Computed values

orthorhombic PdCd2I6 (space group No. 22) by PBE => volume 82.4 Å³/atom
Ce2RuAl3 (space group P63/mmc) by r2SCAN => volume 19.9 Å³/atom
tetragonal GaLiTe2 (space group No. 92) by r²SCAN+D4 => volume 30.9 Å³/atom
Cs4SnF6 (space group Imm2) by rVV10 => volume 25.8 Å³/atom
orthorhombic Ni2Co2GdB4 (space group No. 59) by r2SCAN => volume 9.8 Å³/atom
triclinic TaReO10P2 (space group No. 2) by r2SCAN => volume 12.4 Å³/atom
rhombohedral Zn2IrSr (space group No. 166) by r2SCAN => volume 19.6 Å³/atom
hexagonal Ta4C3N (space group No. 194) by r2SCAN => volume 11.1 Å³/atom
tetragonal Be3Cu (space group No. 115) by PBE => volume 8.8 Å³/atom
monoclinic Fe2YBaO6 (space group No. 7) by r2SCAN => volume 11.9 Å³/atom
cubic VNiRb2F6 (space group No. 225) by r²SCAN+U => volume 14.1 Å³/atom
Tm3Mg4Ag2 (space group P-62m) by PBE => volume 23.8 Å³/atom
monoclinic FeCuCl6 (space group No. 10) by r²SCAN+rVV10 => volume 22.4 Å³/atom
MoOCl3 (space group P-421m) by r²SCAN+rVV10 => volume 21.7 Å³/atom
K3SbS4 (space group Cmc21) by r²SCAN+rVV10 => volume 28.4 Å³/atom [lab value: volume 29.12 Å³/atom (diffraction)]
monoclinic CuAgCsF5 (space group No. 15) by r2SCAN => volume 16.4 Å³/atom
orthorhombic InAu6Y (space group No. 25) by PBE => volume 19.5 Å³/atom
tetragonal CdCuO2 (space group No. 140) by r2SCAN => volume 11.8 Å³/atom
monoclinic Ba3Mg2C6O16 (space group No. 5) by PBE0 => volume 12.8 Å³/atom
hexagonal IrSn2TlS6 (space group No. 193) by r2SCAN => volume 27.6 Å³/atom
orthorhombic Ni3V2Sb3 (space group No. 44) by r²SCAN+rVV10 => volume 17.9 Å³/atom
NaCaAl4 (space group Pmma) by r2SCAN => volume 20.9 Å³/atom
orthorhombic TiLi2O3 (space group No. 70) by r2SCAN => volume 8.8 Å³/atom [lab value: TiLi2O3 (C2/c): volume 8.86 Å³/atom (diffraction)]
hexagonal Ga2Eu (space group No. 191) by r2SCAN => volume 23.8 Å³/atom [lab value: volume 24.63 Å³/atom (diffraction)]